vdW-DF-C09 predicts that SbVN2Cl2 (R3m, no. 160) has a total magnetic moment per atom of 0.04 μB per atom. PBEsol predicts that the neutral As vacancy (site 2 of 5) in Ga6PAs5 (P3m1, no. 156) (36-atom host supercell) has an avg. 1NN radial relaxation around the defect (+ outward, − inward) of -0.282 Å and a maximum host-atom displacement of 0.367 Å. PBE predicts that the (11-20) CuPt-ordered AlGaAs2 surface (4.0-Å-thick slab) has a VBM depth below vacuum of 5.40 eV. LDA predicts that Ir3RuO8 (C2/m, no. 12) has an average DOS within approximately ±0.4 eV of the Fermi level of 0.452 states/eV per atom. r²SCAN gives the neutral Si vacancy (site 1 of 2) in SiO2 (P213, no. 198) (supercell of 24 atoms, under silicon-rich conditions) a formation energy E_f of 16.86 eV. PBEsol predicts that Zn5Be (R32, no. 155) has an out-of-plane (c-axis) ρλ product of 6.330 10⁻¹⁶ Ω m² and an enthalpy of mixing ΔH_mix with respect to pure P63/mmc beryllium and P63/mmc zinc of 81.69 meV per atom. r²SCAN gives B substituting for C (site 5 of 5) in Ge3Si5C5Sn3 (Pm) (20% B) an average DOS within approximately ±0.4 eV of the Fermi level of 0.095 states/eV per atom. r²SCAN predicts that Ta3WO8 (C2/m) has an average bond length from Ta to its 6 closest atoms of 2.048 Å. LDA gives the (010) CrLi2O3 surface (Cc, no. 9) (8.4-Å-thick slab) a total magnetic moment per atom of 0.33 μB per atom. Experimentally, WTe2 (Pmn21) has a formation enthalpy of -38 kJ/mol (single crystal, 298.15 K, fluorine combustion calorimetry). PBE gives WTe2 (Pmn21, no. 31) (remark: doubtful: it includes the strain energy of another functional's geometry) a formation energy per atom of -0.06 eV/atom. WC gives the (11-20) ZnCdS2 surface (P3m1, no. 156) (7.9-Å-thick slab) an electron affinity of 3.74 eV. PBE predicts that the (11-20) AlAg surface (R-3m, no. 166) (7.4-Å-thick slab) has an average DOS within approximately ±0.2 eV of the Fermi level of 0.317 states/eV per atom. BLYP gives the (11-20) Al2GaIn2P5 surface (R3m, no. 160) (8.0-Å-thick slab) (remark: doubtful: it includes the strain energy of another functional's geometry) a γ_surf of 0.51 J/m2. r2SCAN+rVV10 gives a (110) thin film of InP (around 10 angstroms thick, outermost phosphorus swapped out for antimony) an electron affinity of 3.98 eV. PBEsol gives HfTiS4 (P2/m) (remark: doubtful: the gap is so narrow that the bands may be inverted) a conduction-band effective mass of 0.58 m0. PBE predicts that neutral H in an interstitial position in MoW3S4Te4 (Pm, no. 6) (24-atom host supercell) has an average DOS within approximately ±0.4 eV of the Fermi level of 0.291 states/eV per atom. PBE gives Al6Ga2SiN7 (Pm, no. 6) (distant dopant pair) (remark: doubtful: the moment doesn't fit the electron count, so bands are partly filled on this k-mesh) a total spin magnetic moment of the cell of 0.740 Bohr magnetons and a highest spin magnetic moment among all atomic sites of 0.073 Bohr magnetons. PBEsol predicts that the (11-20) GeC5 surface (P3m1, no. 156) (4.1-Å-thick slab) has a γ_surf of 1.41 J/m2. RPBE gives InAlGa6P8 (Pm, no. 6) a volume of 22.4 Å3/atom. r²SCAN predicts that the (100) surface of Mg3Zn2O5 (C2/m) (4.3 Å film) has an average nearest-neighbor distance ⟨dNN⟩ of 1.880 Å, a distance between the top and bottom atomic planes of the slab of 2.913 Å and a separation of the closest pair of atoms of 1.851 Å. Measurements on TiTe2 (1T-CdI2 type, P-3m1) find a work function of 5.5 eV ((001) face, very-low-energy electron diffraction). r2SCAN+D3(BJ)-ATM+SOC gives a sheet of 1T-TiTe2 (P-3m1) (5 layers) an E_vac − EF of 4.89 eV. WC predicts that the (010) ZrHfSi2 surface (P21/m, no. 11) (7.6-Å-thick slab) (remark: doubtful: it includes the strain energy of another functional's geometry) has a γ_surf of 2.09 J/m2. r²SCAN predicts that rock salt TiN has an average DOS within approximately ±0.4 eV of the Fermi level of 0.391 states/eV per atom. In experiments on Y2O3 (C), the formation enthalpy is -1905.3 kJ/mol (298 K). MACE-MPA-0 (machine-learned potential) predicts that Y2O3 (Pbcn, no. 60) has a formation energy per atom of -3.64 eV/atom. PBEsol+D3(BJ) gives a 2D sheet of MgCdCl4 (C2/m, no. 12) (1 monolayer) (remark: doubtful) a reciprocal of the direction-averaged inverse hole effective mass of 1.101 m0. PBEsol predicts that the (001) surface of rock-salt AlAs (Fm-3m) (10.5 Å film) has an E_vac − EF of 4.89 eV. PBE gives a C dopant on a P site in Al2Ga2N2AsP (P2, no. 3) (1/4 substitution) an energy of substitution of 1.51 eV. LDA gives MgCd2Zn3O6 (P3m1) a lattice parameter a of 3.283 Å and a c of 16.31 Å. revPBE+D3(BJ) predicts that a Bi dopant on a Sn site (site 2 of 2) in Sn3GeO8 (Immm, no. 71) (1/6 substitution) (remark: doubtful: it includes the strain energy of another functional's geometry) has an energy of substitution of 2.76 eV. PBE gives Ba2Se3S (P1) a density ρ of 4.558 g/cm3, an average nearest-neighbor distance ⟨dNN⟩ of 2.661 Å, a lattice parameter a of 4.951 Å, a cell parameter along the b axis of 5.407 Å, a c of 8.621 Å and an average distance between each S atom and its closest neighbour of 2.289 Å. When LiPt2 (Fd-3m) is measured, a = 7.6 Å (diffraction). PBE gives LiPt2 (Fd-3m) a lattice parameter a of 7.432 Å. PBEsol gives Zr3Hf3C2N4 (Pm, no. 6) an average DOS within approximately ±0.4 eV of the Fermi level of 0.268 states/eV per atom and a mixing energy relative to Hf3CN2 and Zr3CN2 in the P21/m structure of 3.737 meV per atom.